Calculated properties

* HfTiO4 in P-421m, -1% uniaxial strain along [100]: PBE c-axis length 6.208 angstrom, theoretical density 6.898 g/cc, mean distance to the closest neighbouring atom 1.986 angstrom, shortest center-to-vertex distance in the O coordination polyhedron 1.951 angstrom, distance from oxygen to the furthest atom in its first coordination sphere 2.092 angstrom, mean transverse strain ε_trans 0.354 %; vs experimental value: unstrained HfTiO4 (Pbcn): density = 7.21 g/cm³
* C in Fd-3m, +1.5% uniaxial strain along [001]: non-SCC DFTB (tight binding) cell volume per atom 6 A^3/atom; vs experimental value: unstrained C (Fd-3m): volume = 5.67 Å³/atom (293 K, diffraction)
* trigonal ordered Hf₀.₅Zr₀.₅N in P3̄m1, no. 164, on the lattice of HfMoN2: r2SCAN (remark: doubtful) mean distance to the closest neighbouring atom 2.208 angstrom
* Zr2N2O in I4/mmm: PET-MAD-S 1.6 (machine-learned potential) cell volume per atom 18 A^3/atom
* antimony triiodide, two-dimensional crystal: PBE E_vac − E_CBM 4.0 eV
* trigonal Al₃B₃N₄As₂ in P3m1, no. 156, at 4.5 GPa: r2SCAN+D3(BJ) cell volume per atom 12 A^3/atom
* orthorhombic TiAlHf₂C₄ in Pmmm, no. 47: LDA theoretical bandgap 0.0 eV
* tetragonal Sc₂O₂Te in I4/mmm, no. 139: PBE theoretical density 5.045 g/cc, mean distance to the closest neighbouring atom 2.342 angstrom, cell length a 3.726 angstrom, c-axis length 11.83 angstrom, mean bond length between the Te site and its 22 nearest neighbours 3.505 angstrom
* trigonal Ti₅TaC₄Si₂ in P3̄m1, no. 164: PW91 mean density of states in a window of roughly ±0.4 eV centred on EF 0.303 states/eV per atom
* orthorhombic CoIrRuNb in Pmmm, no. 47: r2SCAN mean density of states in a window of roughly ±0.2 eV centred on EF 0.797 states/eV per atom, avg. Fermi velocity vF 4.168 10⁵ m/s
* tetragonal Y₂CsCAs in P4mm, no. 99: HSE06@PBE theoretical bandgap 1.2 eV
* orthorhombic Pd₄CoSm₄As₅ in Cmcm, no. 63: PBE cell volume per atom 20 A^3/atom
* monoclinic ordered Sn₀.₄Si₀.₆C in Cm, no. 8, -1.2% uniaxial strain along [010]: PBE distance from carbon to the furthest atom in its first coordination sphere 2.199 angstrom, mean transverse strain ε_trans 0.212 %
* CoPdPt2Ge2Si2 in I4mm, +1.5% biaxial strain in the (001) plane: PBE mean density of states in a window of roughly ±0.2 eV centred on EF 0.219 states/eV per atom
* LiTlIn2C2 in P-6m2: r2SCAN C33 46.86 GPa, C44 10.08 GPa
* CdGeSe2 in I4/mcm: LDA (remark: doubtful: it relaxed to a cell whose proportions differ from the given one's by over 8%; without LO-TO splitting) highest Γ-point phonon frequency 236 1/cm